First-principles data

* CaMg6ZnO8 [#123], neutral Li interstitial defect, 32-atom cell: PBEsol calculated widest band gap in the vicinity of the Fermi level 2.509 eV, calculated energy gap between occupied and unoccupied states 0.000 eV
* Hf3ZrS6Se2 [P3m1]: rev-vdW-DF2 calculated widest band gap in the vicinity of the Fermi level 0.510 eV, calculated energy gap between occupied and unoccupied states 0.510 eV
* KGdS2 [R-3m]: PBEsol+SOC calculated widest band gap in the vicinity of the Fermi level 1.585 eV, calculated energy gap between occupied and unoccupied states 1.585 eV [observed: KGdS2 (R-3m): band gap = 3.76 eV (doped, band edge in photoluminescence excitation)]
* Na3LuCl6 [R-3], neutral Lu-on-Na antisite (site 1 of 2), 30-atom cell: r2SCAN50 (remark: doubtful: the moment doesn't fit the electron count, so bands are partly filled on this k-mesh) calculated widest band gap in the vicinity of the Fermi level 7.563 eV, calculated energy gap between occupied and unoccupied states 0.000 eV, total spin magnetic moment of the cell 1.5 μ_B, max. atomic spin moment ms 0.688 μ_B
* In2S3 [#141], substitutional Ge impurity at the In site (site 1 of 3), 1 in 16: vdW-DF2 calculated widest band gap in the vicinity of the Fermi level 0.426 eV, calculated energy gap between occupied and unoccupied states 0.000 eV [observed: undoped In2S3 (I41/amd): band gap = 2.1 eV]
* ScSb3Se4Te2 [#1], neutral vacancy on the Sb sublattice (site 2 of 3), 30-atom cell: optB88-vdW calculated widest band gap in the vicinity of the Fermi level 0.891 eV, calculated energy gap between occupied and unoccupied states 0.000 eV
* CaMnOS [#36]: BEEF-vdW (remark: not the ground state) calculated widest band gap in the vicinity of the Fermi level 1.187 eV, calculated energy gap between occupied and unoccupied states 1.187 eV
* In3GaAl2P6 [#6], neutral P on the Al site (site 1 of 2), 24-atom cell: HSE06 calculated widest band gap in the vicinity of the Fermi level 0.423 eV, calculated energy gap between occupied and unoccupied states 0.275 eV
* Ag3AsS4 [#121], substitutional Sn impurity at the As site, 1 in 5: HSE06 calculated widest band gap in the vicinity of the Fermi level 1.519 eV, calculated energy gap between occupied and unoccupied states 0.000 eV
* LaInO3 [#11], neutral vacancy on the O sublattice (site 1 of 3), 30-atom cell: HISS calculated widest band gap in the vicinity of the Fermi level 2.927 eV, calculated energy gap between occupied and unoccupied states 2.927 eV
* Pb5SnS3Se3 [#25], substitutional N impurity at the S site (site 1 of 3), 1 in 12: HSE06 calculated widest band gap in the vicinity of the Fermi level 0.319 eV, calculated energy gap between occupied and unoccupied states 0.000 eV
* ordered Hf0.5Zr0.5O2 [#109], neutral vacancy on the O sublattice (site 1 of 5), 24-atom cell: HSE06 calculated widest band gap in the vicinity of the Fermi level 3.445 eV, calculated energy gap between occupied and unoccupied states 2.031 eV
* KTaO3 [#12], neutral vacancy on the O sublattice (site 2 of 3), 30-atom cell: HSE06 calculated widest band gap in the vicinity of the Fermi level 3.168 eV, calculated energy gap between occupied and unoccupied states 1.516 eV, total spin magnetic moment of the cell 2 μ_B [observed: undoped KTaO3 (perovskite, Pm-3m): band gap = 3.5 eV (approximate)]
* Sr3ScCrO6 [#167], substitutional Ba impurity at the Sr site, 16.7% Ba: HISS (remark: not the ground state) calculated widest band gap in the vicinity of the Fermi level 5.171 eV, calculated energy gap between occupied and unoccupied states 5.171 eV, total spin magnetic moment of the cell 6 μ_B, max. atomic spin moment ms 2.577 μ_B
* In2Al4P3Sb3 [#156], substitutional Cd impurity at the In site (next to 3 P and 1 Sb), 1 in 8: r²SCAN (remark: doubtful: the moment doesn't fit the electron count, so bands are partly filled on this k-mesh) calculated widest band gap in the vicinity of the Fermi level 0.229 eV, calculated energy gap between occupied and unoccupied states 0.000 eV
* Mg2HgZn2Se5 [#119], substitutional I impurity at the Se site (next to 4 Mg), 1 in 25: HSE06 calculated widest band gap in the vicinity of the Fermi level 1.658 eV, calculated energy gap between occupied and unoccupied states 0.000 eV
* GaAl5PAs5 [R3], neutral Al vacancy (site 3 of 3), 24-atom cell: r²SCAN calculated widest band gap in the vicinity of the Fermi level 1.445 eV, calculated energy gap between occupied and unoccupied states 0.000 eV
* SrCu2O2 [#141], substitutional Fe impurity at the Cu site, 1 in 12: HISS calculated widest band gap in the vicinity of the Fermi level 2.000 eV, calculated energy gap between occupied and unoccupied states 2.000 eV, total spin magnetic moment of the cell 3 μ_B, max. atomic spin moment ms 2.810 μ_B [observed: undoped SrCu2O2 (I41/amd): band gap = 3.3 eV (298 K)]
* SnGeSi2O8 [#6], substitutional N impurity at the O site (site 2 of 8), 6.25% N: HSE06@PBE calculated widest band gap in the vicinity of the Fermi level 2.752 eV, calculated energy gap between occupied and unoccupied states 2.752 eV, total spin magnetic moment of the cell 1 μ_B, max. atomic spin moment ms 0.293 μ_B
* K2TaNbO6 [Imm2], neutral O vacancy (site 2 of 3), 30-atom cell: PBEsol (remark: doubtful: the moment doesn't fit the electron count, so bands are partly filled on this k-mesh) calculated widest band gap in the vicinity of the Fermi level 1.600 eV, calculated energy gap between occupied and unoccupied states 0.000 eV [observed: undoped KTa0.5Nb0.5O3 (alloy): band gap = 3.6 eV]
* ordered ZnSe0.5Te0.5 [#156], neutral vacancy on the Zn sublattice (site 4 of 8), 48-atom cell: r2SCAN+D3(BJ)-ATM (remark: doubtful: the moment doesn't fit the electron count, so bands are partly filled on this k-mesh) calculated widest band gap in the vicinity of the Fermi level 1.452 eV, calculated energy gap between occupied and unoccupied states 0.000 eV [observed: undoped ZnSe0.5Te0.5 (alloy, F-43m): band gap = 2.3 eV]
* BeZn5S3Se3 [#8], substitutional Br impurity at the S site (site 2 of 3), 1 in 9: PBEsol (remark: doubtful: it relaxed to a cell whose proportions differ from the given one's by over 8%) calculated widest band gap in the vicinity of the Fermi level 1.649 eV, calculated energy gap between occupied and unoccupied states 0.000 eV
* ordered Ga0.75Al0.25P [#20], substitutional In impurity at the Ga site (site 1 of 2), 1 in 12: PBE0 calculated widest band gap in the vicinity of the Fermi level 2.941 eV, calculated energy gap between occupied and unoccupied states 2.941 eV
* wurtzite CdS, substitutional W impurity at the Cd site, 1 in 18: HSE06 (remark: doubtful) calculated widest band gap in the vicinity of the Fermi level 2.113 eV, total spin magnetic moment of the cell 0.250 μ_B, max. atomic spin moment ms 0.202 μ_B [observed: undoped CdS (wurtzite, P63mc): band gap = 2.41 eV (direct)]
* Ag2CdSnS3Se [#8], substitutional Zn impurity at the Ag site, 1 in 8: r²SCAN calculated widest band gap in the vicinity of the Fermi level 0.468 eV, calculated energy gap between occupied and unoccupied states 0.000 eV
* InAl5As5Sb [#6], substitutional Se impurity at the As site (site 2 of 5), 1 in 20: HSE06 calculated widest band gap in the vicinity of the Fermi level 1.415 eV, calculated energy gap between occupied and unoccupied states 0.000 eV
* P2S5 [C2/c], Si substituting for P, 1 in 8: vdW-DF2 calculated widest band gap in the vicinity of the Fermi level 0.668 eV, calculated energy gap between occupied and unoccupied states 0.253 eV
* SrSnO3 [Imma]: LDA calculated widest band gap in the vicinity of the Fermi level 1.877 eV, calculated energy gap between occupied and unoccupied states 1.877 eV [observed: SrSnO3 (Pnma): optical gap = 3.88 eV (298 K, direct allowed transition, undoped, UV-visible absorption)]
* Mg2SiO4 [#36], substitutional Ge impurity at the Mg site (6-fold site), 1 in 20: DD-RSH-CAM calculated widest band gap in the vicinity of the Fermi level 6.058 eV, calculated energy gap between occupied and unoccupied states 6.058 eV [observed: undoped Mg2SiO4 (forsterite, Pnma): band gap = 8.7 eV (300 K, normal-incidence specular reflectance)]
* delafossite CuInO2 [#166]: B3PW91 calculated widest band gap in the vicinity of the Fermi level 2.069 eV, calculated energy gap between occupied and unoccupied states 2.069 eV
* Sr2YAsO6 [#148], substitutional Si impurity at the As site, 1 in 4: r2SCAN+D3(BJ)-ATM calculated widest band gap in the vicinity of the Fermi level 4.316 eV, calculated energy gap between occupied and unoccupied states 0.000 eV
* Ca8AuBi5 [I-4], neutral Ca-on-Bi antisite (site 2 of 2), 28-atom cell: HSE12s (remark: doubtful) calculated widest band gap in the vicinity of the Fermi level 0.302 eV